DFT results

When AlMoO3 [R3c, #161] (temperature: 300) is calculated with Boltzmann equation in r²SCAN+U, the mean width of the phonons, as a share of their frequency, at 300 K by the Boltzmann equation in r2SCAN+U is 1.32 % and the share of the lattice thermal conductivity that is tunnelling between modes at 300 K by the Boltzmann equation in r2SCAN+U is 2.44 %. When lead aluminate [P2_1, #4] is calculated with DFT (r2SCAN), the volume is 14.1 Å³ per atom. As measured, PbAl2O4 (P1) has a volume of 14.14 Å³/atom (diffraction). When Li2La3Se4 [R-3m] is calculated with r²SCAN+rVV10, the density is 5.55 g/cm³, the energy above competing phases is 34 meV/atom, the cohesive energy is 4.92 eV/atom and the states at Fermi level is 0.50 per eV per atom. When NiO3Pt [R3c, #161] (temperature: 300) is calculated with Boltzmann equation in r²SCAN, the mean width of the phonons, as a share of their frequency, at 300 K by the Boltzmann equation in r2SCAN is 0.74 % and the share of the lattice thermal conductivity that is tunnelling between modes at 300 K by the Boltzmann equation in r2SCAN is 0.55 %.